Relaxed structures from a DFT study of Ni on Ge's site in GeO2 (P3121)

They can include metastable forms and reference structures, such as a clean host or a free molecule. Learned potentials proposed many of the starting structures, and made any amorphous part.

A periodic cell (Ge53NiO108, charge +3, atomic moments summing to 1.1 μB), relaxed in r2SCAN with forces of up to 0.11 eV/Å left:
162
Lattice="7.4813 -4.3193 -11.3487 0 8.6387 -11.3487 7.4813 4.3193 11.3487" pbc="T T T"
O 7.959 2.429 -17.446
Ge 6.245 2.39 -16.974
O 5.72 3.984 -16.524
O 8.608 5.609 -15.673
O 3.696 5.729 -15.649
O 6.21 1.324 -15.536
Ge 9.684 4.317 -15.173
Ge 7.219 -0.022 -15.135
Ge 4.691 4.381 -15.127
O 8.694 2.901 -14.699
O 6.186 7.326 -14.707
O 11.157 7.231 -14.644
O 5.75 4.709 -13.756
O 8.326 0.293 -13.664
O 10.668 4.628 -13.744
Ge 6.433 6.272 -13.315
Ge 8.888 2.058 -13.184
Ge 11.334 6.186 -13.229
O 5.536 1.717 -12.776
O 3.036 5.99 -12.84
O 8.093 6.025 -12.799
Ge 8.793 -1.027 -12.279
O 7.972 2.696 -11.853
O 5.601 6.94 -11.9
O 10.553 6.91 -11.825
Ge 3.93 6.656 -11.489
Ge 6.288 2.444 -11.357
Ge 8.866 6.71 -11.359
Ge 13.809 6.64 -11.333
O 3.288 8.279 -11.047
O 8.33 -0.141 -10.877
O 10.716 3.924 -10.874
O 5.687 4.023 -10.891
O 8.243 8.28 -10.874
O 13.232 8.231 -10.836
O 6.128 1.359 -9.97
O 8.65 5.637 -9.972
O 3.676 5.761 -9.985
O 11.14 1.284 -9.907
O 13.713 5.648 -9.859
Ge 7.222 0.065 -9.501
Ge 9.694 4.312 -9.479
Ge 4.685 4.393 -9.483
Ge 7.248 8.644 -9.461
Ge 12.185 8.642 -9.465
Ni 2.789 8.667 -9.473
O 0.905 8.52 -9.334
O 6.303 -1.383 -9.115
O 3.664 3.034 -9.032
O 8.674 2.96 -9.003
O 6.182 7.324 -8.987
O 11.163 7.303 -8.969
O 0.52 7.477 -8.806
O 8.225 0.366 -8.089
O 5.678 4.719 -8.066
O 10.704 4.666 -8.075
O 8.247 9.001 -8.05
O 13.214 9.042 -8.077
O 3.349 9.019 -7.912
Ge 6.359 -2.333 -7.618
Ge 8.885 1.925 -7.588
Ge 3.902 1.97 -7.646
Ge 11.308 6.235 -7.572
Ge 6.371 6.264 -7.588
O 8.041 -2.597 -7.129
O 5.549 1.733 -7.099
O 10.549 1.668 -7.074
O 8.027 6.002 -7.078
O 12.969 5.961 -7.018
O 2.974 5.75 -6.83
Ge 1.301 5.307 -6.637
O 2.999 2.709 -6.291
O 5.54 -1.587 -6.246
O 8.072 2.628 -6.189
O 10.517 6.942 -6.165
O 5.501 6.987 -6.223
O 10.529 -1.671 -6.088
O 13.025 2.602 -6.147
Ge 3.879 -1.872 -5.721
Ge 8.824 -1.922 -5.693
Ge 1.417 2.232 -5.74
Ge 6.396 2.427 -5.711
Ge 11.338 2.369 -5.659
Ge 8.845 6.7 -5.673
Ge 3.905 6.668 -5.603
O 0.845 3.993 -5.262
O 3.199 -0.321 -5.199
O 8.218 -0.346 -5.224
O 10.738 3.946 -5.176
O 5.792 4.018 -5.242
O 3.184 8.228 -5.23
O 8.198 8.261 -5.187
O 11.174 1.307 -4.253
O 6.188 1.387 -4.293
O 8.662 5.647 -4.269
O 1.237 1.397 -4.22
O 3.756 5.671 -4.154
O 6.191 9.952 -4.22
Ge 12.172 -0.064 -3.792
Ge 2.223 -0.028 -3.761
Ge 7.217 0.04 -3.821
Ge 4.83 4.316 -3.798
Ge 9.703 4.316 -3.789
Ge 7.208 8.587 -3.764
O 3.784 2.934 -3.455
O 13.732 2.925 -3.389
O 8.663 2.984 -3.312
O 6.171 7.248 -3.284
O 11.167 7.332 -3.322
O 8.606 11.659 -3.254
O 13.186 0.307 -2.374
O 3.209 0.385 -2.36
O 8.215 0.363 -2.402
O 10.736 4.689 -2.402
O 8.22 8.966 -2.366
O 5.779 4.616 -2.346
Ge 3.925 1.95 -1.997
Ge 8.846 1.929 -1.909
Ge 13.74 1.892 -1.926
Ge 6.388 6.205 -1.87
Ge 11.333 6.267 -1.918
Ge 8.811 10.545 -1.888
O 5.513 1.635 -1.353
O 10.516 1.69 -1.414
O 0.479 1.838 -1.417
O 8.064 6 -1.393
O 5.518 10.231 -1.366
O 3.006 5.936 -1.308
O 2.995 2.881 -0.778
O 12.962 2.7 -0.581
O 8.031 2.63 -0.505
O 5.548 6.895 -0.476
O 10.538 6.971 -0.506
O 8.02 11.199 -0.448
Ge 6.374 2.375 0.007
Ge 11.308 2.413 -0.015
Ge 8.876 6.705 0.007
Ge 3.895 6.67 0.058
O 5.683 3.924 0.478
O 10.696 3.978 0.488
O 8.21 8.261 0.508
O 6.182 1.325 1.413
O 11.175 1.35 1.386
O 8.669 5.676 1.427
Ge 4.69 4.254 1.894
Ge 9.694 4.326 1.899
Ge 7.188 8.551 1.907
O 3.681 2.888 2.402
O 8.65 3.002 2.397
O 6.115 7.247 2.389
O 5.68 4.605 3.316
O 10.723 4.715 3.288
O 8.278 8.786 3.295
Ge 8.875 1.93 3.784
Ge 6.29 6.178 3.788
Ge 3.956 2.007 3.91
O 10.564 1.723 4.234
O 5.625 1.723 4.327
O 7.972 5.916 4.282
O 8.115 2.617 5.232
Ge 6.455 2.378 5.749
O 5.768 3.937 6.196

A periodic cell (Ge23NiO48, charge +5, net moment 1 μB), relaxed in HSE06 with forces of up to 0.30 eV/Å left:
72
Lattice="-4.9875 -8.6387 0 -9.9751 0 0 0 0 -11.3487" pbc="T T T"
Ge -11.056 -2.007 -11.308
O -4.624 -4.182 -11.038
O -9.448 -4.923 -10.804
O -13.19 -8.145 -10.684
O -1.539 -0.467 -10.694
O -7.402 -0.342 -10.425
Ge -11.073 -4.909 -10.263
O -11.593 -3.273 -10.19
O -8.779 -7.506 -10.077
O -6.18 -2.783 -9.746
Ge -2.696 -0.05 -9.454
Ge -5.227 -4.238 -9.245
O -11.689 -6.032 -9.144
O -6.117 -5.665 -9.026
O -3.68 -1.409 -9
O -8.764 -2.593 -8.922
Ni -7.179 -1.402 -8.54
O -9.139 -3.531 -8.093
O -6.852 -8.175 -8.014
O -4.107 -3.919 -8.005
O -11.511 -8.571 -7.717
Ge -11.218 -6.898 -7.65
Ge -6.109 -6.685 -7.57
Ge -3.487 -2.331 -7.548
O -9.516 -6.538 -7.327
O -4.5 -6.941 -7.032
O -1.847 -2.486 -7.025
O -6.962 -2.548 -6.729
Ge -8.593 -3.075 -6.387
O -11.952 -6.097 -6.277
O -7.029 -5.805 -6.347
O -4.345 -1.611 -6.208
Ge -8.652 -6.211 -5.891
O -9.434 -1.669 -5.906
Ge -13.554 -6.343 -5.68
Ge -1.19 -1.746 -5.603
Ge -5.896 -1.729 -5.488
O -9.154 -4.458 -5.326
O -1.742 -0.167 -5.191
O -4.109 -4.757 -5.118
O -6.524 -0.269 -4.843
O -8.818 -7.115 -4.427
O -13.775 -7.373 -4.287
O -11.339 -2.878 -4.266
O -6.01 -2.871 -4.162
Ge -7.771 -8.4 -3.865
Ge -5.172 -4.332 -3.855
Ge -10.274 -4.136 -3.791
Ge -12.722 -8.581 -3.627
O -11.224 -5.532 -3.391
O -3.761 -1.151 -3.405
O -6.31 -5.472 -3.265
O -8.597 -1.356 -3.108
O -9.189 -3.942 -2.473
O -6.853 -8.086 -2.413
O -4.068 -3.865 -2.312
O -11.986 -7.964 -2.154
Ge -11.076 -6.53 -1.974
Ge -3.485 -2.079 -1.995
Ge -6.22 -6.563 -1.909
Ge -8.53 -2.475 -1.788
O -1.901 -2.445 -1.462
O -9.523 -6.924 -1.395
O -4.521 -6.55 -1.41
O -6.912 -2.932 -1.274
Ge -3.75 -5.096 -0.978
O -4.513 -1.566 -0.667
O -12.017 -5.48 -0.622
O -7.027 -5.945 -0.505
O -9.373 -1.965 -0.363
Ge -5.728 -2.64 -0.1
Ge -8.623 -6.362 0.001

A periodic cell (Ge23NiO48, charge +4), relaxed in HSE06 with forces of up to 0.62 eV/Å left:
72
Lattice="-4.9875 -8.6387 0 -9.9751 0 0 0 0 -11.3487" pbc="T T T"
Ge -8.814 -6.243 -11.331
Ge -1.245 -1.982 -11.277
O -4.819 -4.31 -11.106
O -9.303 -4.678 -10.784
O -2.047 -0.514 -10.808
O -11.248 -8.634 -10.181
O -12.022 -7.75 -10.239
O -8.978 -7.338 -9.96
O -11.374 -3.046 -9.903
O -6.162 -2.749 -9.785
Ge -7.91 -8.588 -9.42
Ge -10.294 -4.316 -9.403
Ge -5.271 -4.262 -9.273
O -11.233 -5.728 -8.923
O -6.219 -5.621 -8.935
O -8.111 -1.198 -8.938
O -4.093 -1.154 -8.733
Ni -6.362 -1.121 -8.674
O -6.811 -8.209 -8.133
O -4.046 -3.894 -8.15
O -9.211 -3.793 -8.119
O -11.526 -8.407 -7.611
Ge -8.584 -2.276 -7.604
Ge -11 -6.725 -7.49
Ge -6.121 -6.733 -7.533
Ge -3.539 -2.338 -7.5
O -1.864 -2.468 -7.158
O -6.774 -2.298 -7.189
O -4.454 -6.953 -7.131
O -9.318 -6.753 -7.098
O -11.938 -6.114 -6.173
O -6.883 -5.977 -6.162
O -9.369 -1.62 -6.226
O -4.353 -1.808 -6.068
Ge -13.577 -6.433 -5.698
Ge -11.025 -1.884 -5.712
Ge -8.541 -6.186 -5.646
Ge -5.999 -1.867 -5.553
O -1.694 -0.345 -5.235
O -4.192 -4.876 -5.118
O -9.157 -4.65 -5.131
O -6.607 -0.416 -4.891
O -6.265 -3.107 -4.363
O -11.246 -2.966 -4.376
O -13.829 -7.501 -4.349
O -8.767 -7.322 -4.341
Ge -5.362 -4.505 -3.93
Ge -2.764 -0.011 -3.915
Ge -10.28 -4.313 -3.845
Ge -7.791 -0.057 -3.649
O -3.775 -1.386 -3.462
O -11.334 -5.645 -3.44
O -6.471 -5.636 -3.274
O -8.692 -1.463 -3.18
O -6.883 -8.327 -2.425
O -4.311 -3.987 -2.361
O -9.488 -3.98 -2.326
O -12.022 -8.094 -2.202
Ge -11.294 -6.539 -1.955
Ge -3.603 -2.253 -2.009
Ge -6.391 -6.755 -1.923
Ge -8.781 -2.497 -1.794
O -4.707 -6.719 -1.423
O -9.765 -6.91 -1.262
O -2.107 -2.678 -1.305
O -7.184 -3.043 -1.241
Ge -3.917 -5.251 -1.062
O -12.244 -5.563 -0.77
O -4.714 -1.69 -0.772
O -7.178 -6.108 -0.523
O -9.582 -1.731 -0.447
Ge -5.889 -2.803 -0.205

A periodic cell (Ge23NiO48, charge +4, net moment 2 μB), relaxed in HSE06 with forces of up to 0.19 eV/Å left:
72
Lattice="-4.9875 -8.6387 0 -9.9751 0 0 0 0 -11.3487" pbc="T T T"
Ge -8.783 -6.229 -11.293
Ge -1.199 -1.907 -11.3
O -4.777 -4.359 -11.103
O -9.283 -4.647 -10.792
O -2.009 -0.44 -10.841
O -12.27 -7.862 -10.633
O -6.474 -0.095 -10.601
O -8.934 -7.295 -9.911
O -11.309 -2.927 -9.893
O -6.213 -2.867 -9.815
Ge -7.897 -8.591 -9.432
Ge -10.272 -4.236 -9.428
Ge -5.27 -4.327 -9.289
O -6.189 -5.704 -8.942
O -11.269 -5.566 -8.904
O -8.319 -1.245 -8.838
Ni -6.341 -1.169 -8.759
O -4.051 -1.197 -8.793
O -4.065 -3.916 -8.157
O -6.82 -8.258 -8.104
O -9.162 -3.842 -8.113
O -11.447 -8.249 -7.76
Ge -6.118 -6.783 -7.522
Ge -11.032 -6.509 -7.477
Ge -3.552 -2.355 -7.525
Ge -8.584 -2.389 -7.42
O -4.448 -6.985 -7.097
O -1.886 -2.499 -7.128
O -9.388 -6.779 -7.045
O -6.838 -2.401 -7.043
O -11.993 -5.978 -6.158
O -6.9 -6.011 -6.17
O -4.382 -1.816 -6.101
O -9.422 -1.634 -6.138
Ge -13.604 -6.392 -5.667
Ge -1.121 -1.883 -5.676
Ge -8.547 -6.19 -5.627
Ge -6.006 -1.916 -5.512
O -9.156 -4.631 -5.153
O -1.741 -0.335 -5.212
O -4.257 -4.853 -5.107
O -6.596 -0.411 -4.934
O -13.797 -7.474 -4.328
O -8.778 -7.294 -4.299
O -11.285 -2.972 -4.343
O -6.239 -3.067 -4.232
Ge -7.773 -8.631 -3.873
Ge -5.364 -4.494 -3.858
Ge -10.271 -4.295 -3.848
Ge -7.748 -0.043 -3.663
O -11.282 -5.66 -3.457
O -3.782 -1.379 -3.433
O -6.464 -5.656 -3.244
O -8.659 -1.44 -3.191
O -6.889 -8.325 -2.39
O -9.467 -3.959 -2.342
O -4.271 -4.004 -2.336
O -11.954 -8.093 -2.225
Ge -11.224 -6.542 -1.966
Ge -3.582 -2.263 -1.989
Ge -6.376 -6.76 -1.881
Ge -8.738 -2.485 -1.813
O -4.678 -6.745 -1.42
O -9.7 -6.893 -1.253
O -7.151 -3.065 -1.281
O -2.064 -2.643 -1.305
Ge -3.87 -5.289 -1.047
O -12.186 -5.563 -0.797
O -4.689 -1.733 -0.735
O -7.141 -6.086 -0.487
O -9.527 -1.703 -0.466
Ge -5.875 -2.857 -0.212

A periodic cell (Ge23NiO48, charge +3, net moment 1 μB), relaxed in HSE06 with forces of up to 0.28 eV/Å left:
72
Lattice="-4.9875 -8.6387 0 -9.9751 0 0 0 0 -11.3487" pbc="T T T"
Ge -8.655 -6.254 -11.342
Ge -11.074 -1.971 -11.299
O -6.714 -0.381 -11.059
O -9.29 -4.721 -10.841
O -4.089 -4.495 -10.846
O -1.72 -0.423 -10.814
O -8.776 -7.323 -9.975
O -6.261 -2.929 -10.022
O -11.18 -2.974 -9.873
Ni -12.114 -8.559 -9.492
Ge -7.73 -8.609 -9.467
Ge -5.217 -4.238 -9.524
Ge -10.228 -4.355 -9.431
O -9.106 -0.08 -9.34
O -6.122 -5.657 -9.108
O -3.791 -1.258 -8.961
O -11.244 -5.68 -8.926
O -9.468 -1.061 -8.77
O -6.728 -8.161 -8.102
O -9.124 -4.064 -8.096
O -4.304 -3.864 -8.099
O -11.652 -8.2 -7.913
Ge -6.052 -6.622 -7.659
Ge -3.667 -2.332 -7.599
Ge -11.061 -6.602 -7.461
O -4.423 -6.86 -7.1
O -2.032 -2.586 -7.067
O -9.422 -6.898 -7.002
O -6.996 -2.894 -6.709
Ge -8.661 -3.299 -6.642
O -6.908 -5.913 -6.294
O -11.944 -5.923 -6.151
O -4.506 -1.654 -6.229
O -9.525 -1.908 -6.108
Ge -8.474 -6.31 -5.698
Ge -3.616 -6.239 -5.685
Ge -1.242 -1.942 -5.672
Ge -6.058 -1.959 -5.548
O -9.08 -4.588 -5.315
O -6.777 -0.438 -5.151
O -1.734 -0.362 -5.177
O -4.204 -4.701 -5.103
O -13.757 -7.304 -4.321
O -8.637 -7.234 -4.254
O -11.344 -3.057 -4.322
O -6.048 -2.898 -4.064
Ge -12.759 -8.627 -3.792
Ge -7.685 -8.625 -3.782
Ge -5.22 -4.37 -3.755
Ge -10.209 -4.254 -3.836
O -11.001 -5.747 -3.543
O -6.312 -5.605 -3.272
O -3.681 -1.364 -3.337
O -8.795 -1.284 -3.251
O -9.202 -3.901 -2.49
O -6.735 -8.26 -2.374
O -11.754 -8.186 -2.439
O -4.112 -4.027 -2.269
Ge -11.039 -6.662 -2.048
Ge -6.216 -6.684 -1.888
Ge -8.621 -2.362 -1.898
Ge -3.525 -2.298 -1.895
O -4.537 -6.728 -1.403
O -6.97 -2.667 -1.442
O -9.495 -6.962 -1.347
O -1.94 -2.658 -1.327
O -11.974 -5.698 -0.909
Ge -3.671 -5.319 -0.93
O -4.457 -1.691 -0.589
O -7.03 -5.983 -0.538
O -9.428 -1.767 -0.473
Ge -6.099 -1.983 -0.125

A periodic cell (Ge23NiO48, charge +2), relaxed in HSE06 with forces of up to 0.22 eV/Å left:
72
Lattice="-4.9875 -8.6387 0 -9.9751 0 0 0 0 -11.3487" pbc="T T T"
Ge -8.666 -6.246 -11.334
Ge -11.112 -1.976 -11.287
O -4.158 -4.467 -10.861
O -6.706 -0.244 -10.908
O -9.292 -4.713 -10.82
O -1.71 -0.412 -10.804
O -8.725 -7.298 -9.954
O -6.281 -2.895 -9.968
O -11.32 -3.063 -9.932
Ge -10.308 -4.385 -9.453
Ge -5.235 -4.214 -9.497
Ge -7.687 -8.591 -9.441
Ni -12.339 -8.499 -9.409
O -6.147 -5.62 -9.056
O -8.866 -0.423 -9.064
O -11.257 -5.771 -8.973
O -9 -1.709 -8.924
O -3.736 -1.25 -8.94
O -6.661 -8.167 -8.096
O -4.271 -3.851 -8.102
O -11.418 -8.364 -8.01
O -9.324 -4.092 -8.015
Ge -6.042 -6.617 -7.617
Ge -3.625 -2.326 -7.584
Ge -10.964 -6.702 -7.522
Ge -8.686 -2.663 -7.31
O -4.384 -6.831 -7.124
O -9.326 -6.895 -7.025
O -7.006 -2.711 -6.951
O -1.997 -2.595 -7.038
O -11.873 -6.081 -6.188
O -6.857 -5.944 -6.226
O -4.493 -1.69 -6.212
O -9.505 -1.743 -6.117
Ge -13.528 -6.276 -5.698
Ge -8.486 -6.198 -5.669
Ge -6.096 -1.964 -5.637
Ge -1.2 -1.95 -5.637
O -9.1 -4.622 -5.213
O -1.772 -0.389 -5.163
O -4.105 -4.726 -5.091
O -6.78 -0.454 -5.146
O -13.748 -7.334 -4.334
O -8.677 -7.239 -4.276
O -11.266 -3.031 -4.28
O -6.11 -2.982 -4.208
Ge -7.746 -8.621 -3.798
Ge -5.201 -4.386 -3.806
Ge -10.151 -4.291 -3.843
Ge -7.765 -0.009 -3.777
O -11.108 -5.687 -3.461
O -6.293 -5.613 -3.305
O -3.754 -1.345 -3.313
O -8.8 -1.288 -3.228
O -11.772 -8.184 -2.412
O -6.785 -8.248 -2.385
O -9.219 -3.913 -2.421
O -4.172 -3.996 -2.267
Ge -11.087 -6.643 -2.014
Ge -6.242 -6.678 -1.918
Ge -8.643 -2.369 -1.872
Ge -3.597 -2.269 -1.866
O -4.568 -6.722 -1.403
O -6.981 -2.543 -1.373
O -9.544 -6.958 -1.312
O -2.009 -2.628 -1.315
Ge -3.719 -5.306 -0.923
O -12.031 -5.708 -0.846
O -7.059 -5.958 -0.575
O -9.473 -1.772 -0.464
O -4.504 -1.63 -0.55
Ge -6.14 -1.871 -0.019

A periodic cell (Ge23NiO48, charge +2), relaxed in HSE06 with forces of up to 0.27 eV/Å left:
72
Lattice="-4.9875 -8.6387 0 -9.9751 0 0 0 0 -11.3487" pbc="T T T"
Ge -8.637 -6.275 -11.341
Ge -11.064 -2.039 -11.274
O -6.69 -0.209 -11.19
O -9.284 -4.76 -10.814
O -4.108 -4.574 -10.805
O -1.706 -0.483 -10.811
O -8.74 -7.357 -9.992
O -6.275 -2.868 -10.025
O -11.228 -3.079 -9.879
Ni -12.072 -8.001 -9.677
Ge -7.692 -8.633 -9.464
Ge -5.271 -4.191 -9.542
Ge -10.26 -4.446 -9.412
O -9.06 -0.161 -9.399
O -6.208 -5.589 -9.089
O -11.213 -5.831 -8.934
O -3.756 -1.267 -8.95
O -9.13 -1.203 -8.831
O -6.695 -8.151 -8.111
O -9.184 -4.12 -8.068
O -4.332 -3.86 -8.113
O -11.776 -8.257 -7.909
Ge -6.064 -6.593 -7.671
Ge -3.687 -2.341 -7.596
Ge -11.096 -6.782 -7.414
O -4.424 -6.77 -7.137
O -9.421 -6.944 -6.966
O -2.06 -2.616 -7.042
Ge -8.69 -3.296 -6.665
O -7.016 -2.947 -6.705
O -6.911 -5.938 -6.27
O -4.531 -1.66 -6.23
O -11.917 -5.929 -6.135
O -9.541 -1.908 -6.113
Ge -8.487 -6.313 -5.684
Ge -3.601 -6.219 -5.707
Ge -1.253 -1.953 -5.67
Ge -6.097 -1.958 -5.582
O -9.083 -4.591 -5.299
O -6.825 -0.449 -5.178
O -1.774 -0.378 -5.185
O -4.181 -4.686 -5.086
O -13.802 -7.316 -4.367
O -11.327 -3.04 -4.298
O -8.632 -7.229 -4.227
O -6.049 -2.88 -4.081
Ge -12.788 -8.618 -3.816
Ge -7.7 -8.636 -3.774
Ge -5.217 -4.344 -3.756
Ge -10.187 -4.234 -3.809
O -11.006 -5.703 -3.49
O -6.318 -5.577 -3.278
O -3.69 -1.362 -3.293
O -8.809 -1.258 -3.216
O -11.727 -8.17 -2.52
O -9.145 -3.882 -2.493
O -6.716 -8.259 -2.392
O -4.121 -4.019 -2.255
Ge -11.047 -6.672 -2.027
Ge -6.211 -6.678 -1.916
Ge -8.567 -2.346 -1.871
Ge -3.544 -2.288 -1.84
O -9.485 -6.948 -1.357
O -4.528 -6.722 -1.449
O -6.922 -2.604 -1.407
O -1.948 -2.688 -1.318
O -11.993 -5.73 -0.874
Ge -3.685 -5.314 -0.927
O -7.015 -6.004 -0.546
O -9.428 -1.829 -0.45
O -4.436 -1.718 -0.509
Ge -6.136 -1.797 -0.062

A periodic cell (Ge23NiO48, charge +1, net moment 5 μB), relaxed in HSE06 with forces of up to 0.18 eV/Å left:
72
Lattice="-4.9875 -8.6387 0 -9.9751 0 0 0 0 -11.3487" pbc="T T T"
Ge -8.613 -6.289 -11.345
O -9.245 -4.749 -10.85
O -6.707 -0.409 -10.906
O -4.186 -4.679 -10.77
O -1.728 -0.411 -10.829
O -13.839 -7.35 -10.085
O -8.746 -7.34 -9.962
O -11.244 -3.009 -9.981
O -6.277 -3.009 -10
Ge -10.217 -4.307 -9.486
Ni -7.727 -0.053 -9.512
Ge -2.725 -0.005 -9.459
Ge -5.255 -4.285 -9.432
O -6.235 -5.632 -8.954
O -11.25 -5.614 -8.932
O -8.809 -1.283 -8.856
O -3.768 -1.286 -8.924
O -6.717 -8.228 -8.089
O -9.218 -3.941 -8.102
O -4.267 -3.884 -8.062
O -11.712 -8.18 -8.024
Ge -6.103 -6.691 -7.576
Ge -3.627 -2.352 -7.553
Ge -11.04 -6.549 -7.495
Ge -8.62 -2.422 -7.512
O -4.441 -6.902 -7.086
O -9.425 -6.887 -7.026
O -6.966 -2.617 -7.037
O -1.991 -2.618 -7.039
O -6.924 -6.038 -6.184
O -9.476 -1.751 -6.164
O -4.485 -1.688 -6.191
O -11.971 -6.041 -6.147
Ge -3.659 -6.268 -5.66
Ge -6.115 -1.953 -5.661
Ge -1.15 -1.968 -5.658
Ge -8.553 -6.257 -5.635
O -9.212 -4.725 -5.159
O -4.256 -4.727 -5.15
O -6.775 -0.416 -5.186
O -1.747 -0.42 -5.157
O -13.768 -7.345 -4.305
O -8.731 -7.335 -4.286
O -11.259 -3.039 -4.295
O -6.247 -3 -4.279
Ge -10.207 -4.318 -3.778
Ge -5.236 -4.314 -3.767
Ge -7.746 -0.008 -3.794
Ge -2.735 -0.019 -3.781
O -11.215 -5.641 -3.281
O -6.272 -5.617 -3.269
O -8.758 -1.31 -3.26
O -3.755 -1.327 -3.273
O -11.733 -8.23 -2.429
O -6.732 -8.241 -2.408
O -9.22 -3.915 -2.405
O -4.226 -3.935 -2.394
Ge -11.079 -6.71 -1.919
Ge -6.156 -6.689 -1.906
Ge -8.6 -2.377 -1.892
Ge -3.596 -2.388 -1.902
O -9.457 -6.959 -1.364
O -4.498 -6.907 -1.385
O -6.953 -2.622 -1.398
O -1.955 -2.615 -1.385
O -11.941 -6.029 -0.544
O -6.972 -6.044 -0.513
O -4.438 -1.751 -0.518
O -9.442 -1.73 -0.505
Ge -3.623 -6.143 -0.113
Ge -6.09 -1.962 -0.04
Ge -11.093 -1.948 -0.012

A periodic cell (Ge23NiO48, net moment 4 μB), relaxed in HSE06:
72
Lattice="-4.9875 -8.6387 0 -9.9751 0 0 0 0 -11.3487" pbc="T T T"
Ge -3.63 -6.258 -11.346
Ge -11.095 -1.961 -11.346
O -6.747 -0.391 -10.88
O -9.227 -4.737 -10.824
O -4.248 -4.714 -10.842
O -1.729 -0.42 -10.825
O -8.74 -7.342 -9.98
O -11.239 -3.026 -9.973
O -6.25 -2.995 -9.977
O -13.752 -7.28 -9.924
Ge -10.22 -4.332 -9.451
Ge -5.234 -4.306 -9.463
Ni -7.731 -0.001 -9.458
Ge -2.723 0 -9.458
O -8.762 -1.362 -8.991
O -11.235 -5.645 -8.94
O -6.251 -5.612 -8.941
O -3.748 -1.3 -8.938
O -6.72 -8.217 -8.089
O -9.237 -3.925 -8.071
O -4.242 -3.9 -8.09
O -11.736 -8.247 -8.036
Ge -11.098 -6.697 -7.558
Ge -6.109 -6.677 -7.568
Ge -8.617 -2.381 -7.568
Ge -3.623 -2.366 -7.567
O -9.453 -6.922 -7.047
O -4.475 -6.913 -7.038
O -6.98 -2.612 -7.042
O -1.986 -2.604 -7.044
O -11.952 -6.034 -6.19
O -6.966 -6.032 -6.195
O -9.471 -1.701 -6.212
O -4.483 -1.719 -6.197
Ge -8.604 -6.269 -5.675
Ge -3.617 -6.266 -5.67
Ge -6.122 -1.954 -5.677
Ge -1.13 -1.948 -5.676
O -9.225 -4.732 -5.157
O -4.231 -4.726 -5.153
O -6.731 -0.413 -5.157
O -1.747 -0.411 -5.159
O -13.725 -7.328 -4.294
O -8.741 -7.33 -4.3
O -11.227 -3.009 -4.301
O -6.251 -3.017 -4.301
Ge -7.723 -8.637 -3.784
Ge -10.212 -4.32 -3.784
Ge -5.224 -4.316 -3.782
Ge -7.719 0.001 -3.784
O -11.237 -5.622 -3.266
O -6.235 -5.629 -3.265
O -8.734 -1.312 -3.274
O -3.748 -1.311 -3.27
O -11.72 -8.223 -2.41
O -6.738 -8.225 -2.409
O -9.22 -3.911 -2.412
O -4.238 -3.904 -2.408
Ge -11.109 -6.684 -1.89
Ge -6.117 -6.69 -1.889
Ge -8.603 -2.372 -1.897
Ge -3.614 -2.368 -1.892
O -9.47 -6.919 -1.369
O -4.484 -6.94 -1.353
O -6.963 -2.606 -1.377
O -1.977 -2.608 -1.369
O -11.969 -6.027 -0.524
O -6.973 -6.035 -0.521
O -9.461 -1.726 -0.528
O -4.465 -1.712 -0.522
Ge -8.612 -6.273 0
Ge -6.109 -1.941 -0.01

A periodic cell (Ge23NiO48, charge -1, net moment 3 μB), relaxed in HSE06:
72
Lattice="-4.9875 -8.6387 0 -9.9751 0 0 0 0 -11.3487" pbc="T T T"
Ge -3.655 -6.267 -11.31
Ge -11.084 -1.989 -11.325
O -4.265 -4.684 -10.872
O -6.734 -0.338 -10.921
O -9.236 -4.748 -10.811
O -1.729 -0.443 -10.833
O -13.855 -7.278 -9.956
O -8.71 -7.339 -9.979
O -11.256 -3.069 -9.972
O -6.251 -2.96 -9.992
Ni -12.737 -8.629 -9.459
Ge -7.684 -8.636 -9.458
Ge -5.237 -4.271 -9.492
Ge -10.221 -4.358 -9.42
O -8.849 -1.359 -8.97
O -11.233 -5.669 -8.917
O -6.271 -5.559 -8.938
O -3.719 -1.294 -8.93
O -6.706 -8.193 -8.091
O -4.244 -3.885 -8.106
O -11.735 -8.284 -7.988
O -9.244 -3.945 -8.044
Ge -6.088 -6.648 -7.594
Ge -8.628 -2.364 -7.611
Ge -3.619 -2.362 -7.563
Ge -11.111 -6.758 -7.55
O -4.459 -6.874 -7.052
O -6.99 -2.632 -7.052
O -9.446 -6.928 -7.046
O -1.987 -2.612 -7.028
O -11.927 -6.033 -6.17
O -6.949 -6.04 -6.199
O -9.442 -1.766 -6.169
O -4.489 -1.717 -6.2
Ge -13.572 -6.259 -5.676
Ge -8.59 -6.278 -5.688
Ge -11.08 -1.978 -5.665
Ge -6.141 -1.948 -5.707
O -9.209 -4.753 -5.136
O -4.214 -4.721 -5.15
O -6.73 -0.415 -5.143
O -1.725 -0.438 -5.148
O -13.743 -7.34 -4.316
O -8.719 -7.344 -4.312
O -11.229 -3.042 -4.292
O -6.249 -3.007 -4.321
Ge -10.205 -4.345 -3.771
Ge -5.223 -4.301 -3.794
Ge -7.733 -0.002 -3.785
Ge -2.715 -0.007 -3.785
O -6.251 -5.605 -3.282
O -8.75 -1.308 -3.261
O -3.728 -1.312 -3.26
O -11.234 -5.637 -3.246
O -11.733 -8.222 -2.416
O -6.719 -8.209 -2.418
O -9.203 -3.921 -2.412
O -4.236 -3.894 -2.423
Ge -11.138 -6.692 -1.855
Ge -6.104 -6.666 -1.906
Ge -8.589 -2.38 -1.892
Ge -3.611 -2.37 -1.876
O -9.487 -6.926 -1.359
O -4.464 -6.867 -1.403
O -6.947 -2.6 -1.387
O -1.971 -2.613 -1.362
O -11.99 -6.003 -0.514
O -6.984 -6.031 -0.542
O -9.459 -1.755 -0.525
O -4.464 -1.708 -0.523
Ge -8.615 -6.275 -0.001
Ge -6.128 -1.872 -0.012
